First-principles data

monoclinic PdNi3SiGe3 [Pm], shear strain of +3.38% between the [001] and [010] directions by r²SCAN -> density of states within about 0.2 eV of the Fermi energy 0.292 states/eV per atom
L12 TiPt3 [Pm-3m], (110)-plane biaxial strain: -0.5% by PBE -> average v_F 2.791 10⁵ m/s, energy difference ΔE with respect to the unstrained lattice 0.991 meV per atom, direction-averaged in-plane stress σ_ip (positive for tension) -2.161 GPa
rhombohedral lanthanum vanadium trioxide [R-3c], keeping the LaNiO3 lattice by PBEsol -> magnetic moment 0.3 μ_B/atom
BaSrTi2O6 [P4/mmm], +4.5% shear strain between [110] and [001] by PBEsol -> directional harmonic mean hole mass ⟨1/m_h*⟩⁻¹ 1.167 m₀, energy difference ΔE with respect to the unstrained lattice 8.461 meV per atom, shearing stress 5.069 GPa
trigonal TiW2NbCo8 [P3m1] by PBEsol -> mean atomic volume 12 Å³/atom
B1 strontium monotelluride, (001)-plane biaxial strain: +0.8% by LDA -> theoretical smallest direct gap 2.217 eV [lab value: unstrained SrTe (Fm-3m): smallest direct gap = 3.6 eV (optical spectroscopy)]
rhombohedral Fe4SnSi3 [R3], uniaxially strained by +1% along [0001] by PBE -> magnetic moment 0.5 μ_B/atom
monoclinic Hf2Ta3C5 [C2/m] by LDA (VWN) -> density of states within about 0.2 eV of the Fermi energy 0.271 states/eV per atom